We ran MGGAC on Sn4HfS4Se6 (P3m1) and found that its electron band mass is 0.52 mₑ.

We ran r²SCAN on InTaO4 (Pnc2) and found that its volume is 12 A^3/atom. Measurements on InTaO4 (P2/c) find a volume of 11.98 Å³/atom (diffraction).

When chalcopyrite ZnGeAs2 (I-42d) (at 2 GPa) is calculated with LDA (remark: without LO-TO splitting), the highest optical phonon frequency at Γ is 282 cm-1. Measurements on ZnGeAs2 (I-42d) at ambient pressure find a highest zone-centre phonon of 276 cm⁻¹ (room-temperature micro-Raman).

When ScNb2B6 (P6/mmm) is calculated with r²SCAN, the density is 5.830 g/cc, the mean distance to the closest neighbouring atom is 2.011 Å, the unit-cell parameter a is 5.372 Å, the c-axis length is 3.369 Å and the average nearest-neighbor distance at the 12-coordinate Sc site is 2.460 Å.

When NiCu4 (I4/m) ((001) biaxial strain, ε = +2.4%) is calculated with LDA, the electronic density of states near the Fermi level (within about 0.2 eV) is 0.434 states/eV per atom, the E(ε) − E(0) is 5.458 meV atom⁻¹ and the mean in-plane stress σ_∥ (positive = tensile) is 3.103 GPa.

We ran r²SCAN on KLa2FeO6 (R-3) and found that its electron band mass is 2.10 mₑ.

When In3GaAs3Sb (Pm) (+1.5% uniaxial strain along [001]) is calculated with r²SCAN, the softest optical mode frequency at q = 0 (negative if unstable) is 36.14 cm-1.

When TiMoNiAl (F-43m) is calculated with GGA-PBEsol, the electronic density of states near the Fermi level (within about 0.2 eV) is 1.185 states/eV per atom, the Fermi velocity averaged over the Fermi surface is 2.248 10⁵ m/s, the shear modulus (VRH average) is 61.00 GPa, the modulus of elasticity (Hill average) is 163.9 GPa, the elastic tensor component C11 is 249.7 GPa and the elastic tensor component C12 is 137.4 GPa.